- cubic Cs3AlF6, -1% [111] uniaxial strain: PBEsol V/N 19.6 Å³/atom; vs experiment: unstrained Cs3AlF6 (Fm-3m): volume = 20.26 Å³/atom (diffraction)
- Be2AsI (P3m1): PBE+D3(BJ) (remark: without LO-TO splitting) top zone-centre optical mode 616 1/cm
- TaNbMo3 (Cm), -2% uniaxial strain along [010]: PBEsol calculated E_gap 0.00 eV
- orthorhombic Li4AgCl5 (Immm): PW91 V/N 18.3 Å³/atom
- orthorhombic HfTi2Ta3N6 (Pmm2): PBE distance from titanium to the furthest atom in its first coordination sphere 2.265 Å
- NaLi2F3 (P-3m1): PBEsol V/N 9.5 Å³/atom
- cubic Si5Ge3 (P-43m), biaxially strained by +2.4% in the (111) plane, cell otherwise fixed: revPBE directionally averaged hole effective mass (harmonic mean) 0.149 m_0
- orthorhombic SnC2O6 (C222): PBEsol directionally averaged hole effective mass (harmonic mean) 2.344 m_0
- tetragonal CdSnO2 (P4/nmm), external pressure of 3 GPa: PBEsol V/N 18.7 Å³/atom
- rhombohedral InPb (R-3m): PBEsol elastic-constant Debye temperature TD 85.07 K
- TaSeS, sheet: PBE (remark: doubtful) WF 5.55 eV
- trigonal In3GaSe3S (P3m1): SevenNet-l3i5+D3(BJ) (machine-learned potential) formation enthalpy -0.52 eV per atom